{"compound": "dititanium trioxide (Ti2O3)", "space_group": "R-3m", "system": "at 3 GPa", "method": "GFN1-xTB (tight binding)", "remark": "doubtful: it relaxed to a cell whose proportions differ from the given one's by over 8%", "cell volume per atom [Å^3/atom]": 18.4, "experimental value": "Ti2O3 (R-3c) at ambient pressure: volume 10.44 Å³/atom (diffraction)"}
{"compound": "Au", "space_group": "Fm-3m", "method": "DFT-r2SCAN", "cell volume per atom [Å^3/atom]": 17.6, "experimental value": "volume 16.96 Å³/atom (diffraction)"}
{"compound": "ordered Hf0.5Ti0.5NbSi2", "space_group": "Pm", "system": "-1.5% biaxial strain in the (100) plane", "method": "DFT-PBEsol", "cell volume per atom [Å^3/atom]": 15.0}
{"compound": "Au-Cu-Sn-Bi compound AuCu5Sn4Bi2", "space_group": "Cm", "system": "-0.75% biaxial strain in the (001) plane", "method": "DFT-r2SCAN", "cell volume per atom [Å^3/atom]": 20.1}
{"compound": "InGaAl2N4", "space_group": "P3m1", "method": "PET-OMAD-S (machine-learned potential)", "cell volume per atom [Å^3/atom]": 11.9}
{"compound": "argutite (germanium oxide)", "system": "-1% biaxial strain in the (100) plane", "method": "MACE-MPA-0 (machine-learned potential)", "cell volume per atom [Å^3/atom]": 9.6, "experimental value": "unstrained GeO2 (P42/mnm): volume 9.26 Å³/atom (diffraction)"}
{"compound": "tantalum vanadium nitride TaVN2", "space_group": "P-6m2", "system": "+2% biaxial strain in the (0001) plane", "method": "DFT-r2SCAN", "cell volume per atom [Å^3/atom]": 10.1}
{"compound": "wurtzite aluminium antimonide", "method": "DFT-r2SCAN", "cell volume per atom [Å^3/atom]": 29.6, "experimental value": "AlSb (F-43m): volume 28.86 Å³/atom (diffraction)"}
{"compound": "magnesium titanium trioxide (MgTiO3)", "space_group": "I4/mcm", "system": "at 6 GPa", "method": "DFT-PBE", "cell volume per atom [Å^3/atom]": 10.3, "experimental value": "MgTiO3 (R-3) at ambient pressure: volume 10.25 Å³/atom (diffraction)"}
{"compound": "Nb5MoC3B3", "space_group": "P3m1", "system": "at 7.5 GPa", "method": "PET-OMAD-S (machine-learned potential)", "cell volume per atom [Å^3/atom]": 11.0}
{"compound": "ordered TiS0.5Se1.5", "space_group": "P3m1", "method": "DFT (LDA)", "cell volume per atom [Å^3/atom]": 19.6}
{"compound": "antifluorite dimagnesium germanide", "space_group": "Fm-3m", "method": "PBE+D3(BJ)", "cell volume per atom [Å^3/atom]": 21.1}
{"compound": "CrFe4B2Si", "space_group": "I4/mcm", "system": "at 2.5 GPa", "method": "MACE-MPA-0 (machine-learned potential)", "cell volume per atom [Å^3/atom]": 9.5}
{"compound": "AsFeO3", "space_group": "R3m", "method": "CHGNet 0.3.0 (machine-learned potential)", "cell volume per atom [Å^3/atom]": 13.7}
{"compound": "ordered AlP0.5As0.5", "space_group": "R3m", "method": "SevenNet-l3i5+D3(BJ) (machine-learned potential)", "cell volume per atom [Å^3/atom]": 21.4}
{"compound": "WZ indium monoarsenide", "system": "at 3 GPa", "method": "DFT-r2SCAN", "cell volume per atom [Å^3/atom]": 27.2, "experimental value": "InAs (F-43m) at ambient pressure: volume 27.79 Å³/atom (diffraction)"}
{"compound": "ordered Hg0.5Zn0.5Te", "space_group": "P3m1", "system": "+0.5% uniaxial strain along [0001]", "method": "PET-OMat-S (machine-learned potential)", "cell volume per atom [Å^3/atom]": 33.2}
{"compound": "titanium tungsten molybdenum sulfide TiW2MoS8", "space_group": "P3m1", "system": "+1.5% uniaxial strain along [11-20]", "method": "optB88-vdW", "cell volume per atom [Å^3/atom]": 18.6}
{"compound": "ordered PbTe0.75S0.25", "space_group": "Cmmm", "method": "PET-OMAD-S (machine-learned potential)", "cell volume per atom [Å^3/atom]": 29.2}
{"compound": "PbSi2Ge3", "space_group": "I-4m2", "method": "DFT-PBEsol", "cell volume per atom [Å^3/atom]": 24.2}
{"compound": "Fe-Pd-Ni compound FePdNi2", "space_group": "R3m", "method": "DFT (LDA)", "cell volume per atom [Å^3/atom]": 11.4}
{"compound": "Li-Mg compound LiMg2", "space_group": "P63/mmc", "system": "+2% uniaxial strain along [0001]", "method": "MEAM (force field)", "cell volume per atom [Å^3/atom]": 22.0}
{"compound": "magnesium zinc oxide Mg2ZnO3", "space_group": "C2/m", "system": "-3% biaxial strain in the (010) plane", "method": "DFT-PBEsol", "cell volume per atom [Å^3/atom]": 9.2}
{"compound": "Sr2SiCO6", "space_group": "R32", "method": "DFT-PBE", "cell volume per atom [Å^3/atom]": 15.8}